Computed values

According to DFT (PBE), PdIrCo4Pt2 in P2/m (1 + 1 superlattice) (remark: doubtful: it includes the strain energy of another functional's geometry) has an energy of formation of 0.0 eV per atom. According to DFT (PBEsol), cuprite-type Ag₂O has a volume of 17 Å³ per atom. Measurements on it find a volume of 17.50 Å³/atom (diffraction). According to EAM (force field), Co3Ni in Imm2 has a bulk modulus of 182 GPa. According to r2SCAN meta-GGA, ThZn₂ in P6/mmm has a lattice constant a of 4.513 Å, a lattice constant c of 3.650 Å, a density of 9.356 g/cm³, a mean distance to the nearest neighbour of 2.798 Å and a mean distance from Th to its 14 nearest neighbours of 3.248 Å. As measured, it has a = 4.497, c = 3.718 Å (X-ray diffraction). At the DFT (PBE) level, Hf₂Zr₂H₇O in Pm (2:2 superlattice) shows a volume of 9 Å³ per atom. At the r2SCAN+rVV10 level, a nanosheet of PtSe₂ (2L, θ = 180°, Se aligned over a deeper Se atom) (remark: doubtful) shows an electron affinity of 4.6 eV. According to DFT (PBE), InGaO₃ in R3c has an energy of formation of -1.7 eV per atom. At the DFT (PBE) level, Y₂TaNbO₈ in P2 (1:1 superlattice) shows a hole mass (harmonic mean over directions) of 1.814 m_e. According to LAK, TaWMo4 in Cmme (2 + 2 superlattice) (remark: doubtful: it includes the strain energy of another functional's geometry) has an energy of formation of 0.0 eV per atom. According to PBE+D3(BJ), a sheet of NbNBr has an energy of formation of -0.6 eV per atom. At the RPBE level, Ni₂SeS in P-6m2 (1:1 superlattice) shows a volume of 15 Å³ per atom. At the DFT (PBEsol) level, Li₆O₂BrCl in P4/mmm (2:2 superlattice) shows a volume of 12 Å³ per atom. According to TPSS, ZrNbCN in P4/mmm (1:1 superlattice) has a density of states within about 0.4 eV of the Fermi level of 0.378 states/eV per atom. According to DFT (PBEsol), HfScV2Al4Sb4 in C222 (2 + 2 superlattice) has a mean distance from Hf to its 10 nearest neighbours of 2.924 Å. According to r2SCAN+rVV10, Y2Ir2MgAl in Pmma (1 + 1 superlattice) has a density of states within about 0.4 eV of the Fermi level of 0.559 states/eV per atom. According to rev-vdW-DF2, a nanosheet of WSe₂ has an electron affinity of 3.7 eV.